PBE run on (001) rutile TiO2 surface (P42/mnm), 7.4 Å film finished: ionization energy = 5.7 eV; vs experiment: ionisation energy = 7.36 eV (single crystal, (001) face, photoelectron spectroscopy)